## ordered Ba₀.₂₅Sr₀.₇₅NiSi (space group I4mm, #107)
DFT-PBEsol results
B_0: 28 GPa

## K2H2Te (space group C2/c)
PBEsol+SOC results
B_0: 14 GPa

## AgCuHgGeSe₄ (space group I-4, #82)
PET-MAD-S 1.6+D3(BJ) (machine-learned potential) results
B_0: 56 GPa

## Y3Sc2AlN6 (space group C2/m)
MACE-MPA-0 (machine-learned potential) results
B_0: 182 GPa

## aluminum tetraoxycarbide (space group I-4, #82)
SevenNet-l3i5+D3(BJ) (machine-learned potential) results
B_0: 124 GPa

## CaPt₄Ag (space group F-43m, #216)
DFT-PBEsol results
B_0: 172 GPa

## zirconium germanate (space group Cmmm, #65)
GAM results
B_0: 184 GPa
measured: ZrGeO4 (I41/a): bulk modulus = 238 GPa (high-pressure angle-dispersive powder X-ray diffraction)

## LuInB₂O₆ (space group R-3, #148)
DFT (LDA) results
B_0: 176 GPa

## CdHg₅S₂Te₄ (space group P3m1, #156)
DFT-PBEsol results
B_0: 45 GPa

## ordered Ga₀.₅Al₁.₅NP (space group Cmm2, #35)
MACE-MPA-0 (machine-learned potential) results
B_0: 111 GPa

## Pd₄Zn₂CdSn (space group P4/mmm, #123)
PET-OMAD-S (machine-learned potential) results
remark: doubtful: it relaxed to a cell whose proportions differ from the given one's by over 8%
B_0: 135 GPa

## ordered La₂Se₂.₅S₀.₅ (space group P-1, #2)
DFT-PBEsol results
B_0: 42 GPa

## Sc₂PC (space group R-3m, #166)
MACE-MPA-0 (machine-learned potential) results
B_0: 130 GPa

## K2TeO4 (space group I4/mmm)
DFT-PBEsol results
B_0: 70 GPa

## PdNiTe₄ (space group P2/m, #10)
rVV10 results
B_0: 55 GPa

## BaLaAg₂Sb₂ (space group P-3m1, #164)
PET-MAD-S 1.6 (machine-learned potential) results
B_0: 48 GPa